Computed values

With PBE, we obtain for FeSe (P4/nmm) (uniaxial strain ∥ [110]: +3%) (remark: doubtful) a density of states within about 0.2 eV of the Fermi level of 0.726 states/eV per atom and a mean Fermi velocity of 2.465 10⁵ m/s. Calculations on a sheet of CrCl3 with HSE06 yield a calculated band gap of 4.1 eV. With r2SCAN, we obtain for Ag7Mg (P-6m2) a volume of 17 Å³/atom. With PBE, we obtain for W6PtAl (Pm-3) a lattice constant a of 5.021 Å, a density of 17.38 g/cm³, a mean distance to the nearest neighbour of 2.559 Å, a shortest distance from W to its first shell of neighbours of 2.477 Å and a longest distance from W to its first shell of neighbours of 3.075 Å. Calculations on NaPS3 (C2/m) with mBJ (remark: doubtful) yield a hole mass (harmonic mean over directions) of 1.803 m_e. With PBEsol, we obtain for ZrO2 (Pca21) a bulk modulus of 209 GPa. As measured, ZrO2 (phase not stated) has a bulk modulus of 212 GPa. With MACE-MPA-0 (machine-learned potential), we obtain for Sc2GaAlO6 (P-6m2) (uniaxial strain ∥ [11-20]: +1.2%) a volume of 11 Å³/atom. With PBE, we obtain for InAlPAs (P3m1) ([11-20] axis strained by +4.5%, remaining dimensions unchanged) an energy relative to the unstrained cell of 15.88 meV/atom and a uniaxial stress, positive in tension of 4.391 GPa. With LDA, we obtain for CdSc2S4 (P1) (remark: doubtful) a hole mass (harmonic mean over directions) of 1.405 m_e. Calculations on TaNiGa2 (I4/mmm) with r2SCAN yield a density of states within about 0.2 eV of the Fermi level of 1.077 states/eV per atom and a mean Fermi velocity of 2.363 10⁵ m/s. With r2SCAN, we obtain for an atomically thin sheet of V2S3Se (in-plane strain: +4%, biaxial) a largest spin moment on one atom of 1.164 μB, an energy relative to the unstrained cell of 37.11 meV/atom and a mean in-plane stress, positive in tension of 4.641 N/m. Calculations on TaNb3Si3Ge (Pm) (+2.4% uniaxial strain along [001], other dimensions held) with r2SCAN yield a density of states within about 0.2 eV of the Fermi level of 0.392 states/eV per atom, an energy relative to the unstrained cell of 8.396 meV/atom and a uniaxial stress, positive in tension of 6.786 GPa. Calculations on HfNbC2 (P4/mmm) (-1.6% (100) biaxial strain) with r2SCAN yield a density of states within about 0.2 eV of the Fermi level of 0.274 states/eV per atom, a mean Fermi velocity of 7.664 10⁵ m/s, an energy relative to the unstrained cell of 12.49 meV/atom and a mean in-plane stress, positive in tension of -10.54 GPa. With PBEsol, we obtain for ScTe (P63/mmc) (uniaxial strain ∥ [0001]: +1%) an energy relative to the unstrained cell of 0.327 meV/atom and a uniaxial stress, positive in tension of 0.523 GPa. With PBEsol, we obtain for CrFeNiZn (P4mm) a density of states within about 0.2 eV of the Fermi level of 1.369 states/eV per atom, a mean Fermi velocity of 1.703 10⁵ m/s, a spin polarisation near the Fermi level of -5.06 % and a largest spin moment on one atom of 2.593 μB. With r2SCAN, we obtain for ZrHf3Si8 (Amm2) a calculated band gap of 0.0 eV. Calculations on ScInO3 (R3c) (constrained to the ScBiO3 lattice) with WC yield a calculated smallest direct gap of 1.969 eV. With PBEsol, we obtain for SrCaSn2O6 (Fm-3m) (remark: doubtful) a hole mass (harmonic mean over directions) of 0.976 m_e. With SevenNet-l3i5 (machine-learned potential), we obtain for InGa3O6 (Cm) a volume of 12 Å³/atom. With PBEsol, we obtain for AgFeF4 (Cmmm) a largest spin moment on one atom of 3.965 μB. Calculations on K2PtH6 (Fm-3m) with PBE yield a density of 3.344 g/cm³, a mean distance to the nearest neighbour of 1.936 Å, a lattice constant a of 8.218 Å and a mean distance from the H site to its first shell of neighbours of 1.651 Å. Calculations on BiRu2AlO6 (R3) with PET-OMat-S (machine-learned potential) yield a shear modulus (Hill average) of 42.66 GPa, a Young's modulus (Hill average) of 119.0 GPa, an elastic constant C11 of 270.0 GPa, an elastic constant C12 of 162.4 GPa, an elastic constant C13 of 164.0 GPa and an elastic constant C33 of 202.4 GPa. Calculations on TiMoN2 (P63/mmc) (at 4 GPa) with PBEsol yield a lattice constant a of 2.820 Å, a lattice constant c of 11.05 Å, a density of 7.496 g/cm³ and a mean distance to the nearest neighbour of 2.127 Å. Calculations on WMo2ReS8 (Imm2) with PET-OMAD-S (machine-learned potential) (remark: doubtful: it includes the strain energy of another functional's geometry) yield a formation energy of -0.8 eV/atom. With PBEsol, we obtain for HfCoSi2 (Pmmm) (constrained to the HfTiSi2 lattice) a density of states within about 0.2 eV of the Fermi level of 0.701 states/eV per atom, a mean Fermi velocity of 3.744 10⁵ m/s and a largest spin moment on one atom of 0.000 μB. Calculations on W2Mo2Ge3Si5 (Pm) with LDA (remark: doubtful: it includes the strain energy of another functional's geometry) yield a formation energy of -0.3 eV/atom. Calculations on TaNbMo2S8 (Pm) (uniaxial strain ∥ [010]: -2.4%) with r2SCAN+D3(BJ) yield a density of states within about 0.4 eV of the Fermi level of 0.462 states/eV per atom, an energy relative to the unstrained cell of 7.209 meV/atom and a uniaxial stress, positive in tension of -5.374 GPa. Calculations on NiO (R-3m) with PET-OMat-S (machine-learned potential) yield a volume of 9 Å³/atom. In the lab, NiO (Fm-3m) shows a volume of 9.08 Å³/atom (diffraction). Calculations on an atomically thin sheet of Ga2NCl with PW91 yield an electron affinity of 3.6 eV. Calculations on α-KHF2 with HSE06@PBE yield a calculated band gap of 9.1 eV. With LDA, we obtain for Sn (P6/mmm) a density of states within about 0.4 eV of the Fermi level of 0.490 states/eV per atom. With SevenNet-0 (machine-learned potential), we obtain for Al3PAsSb (Cm) a shear modulus (Hill average) of 27.87 GPa, a Young's modulus (Hill average) of 73.76 GPa, a Poisson's ratio (Hill average) of 0.324, a Vickers hardness (empirical estimate) of 4.208 GPa, a longitudinal speed of sound in a polycrystal of 5.508 km/s and a transverse speed of sound in a polycrystal of 2.813 km/s.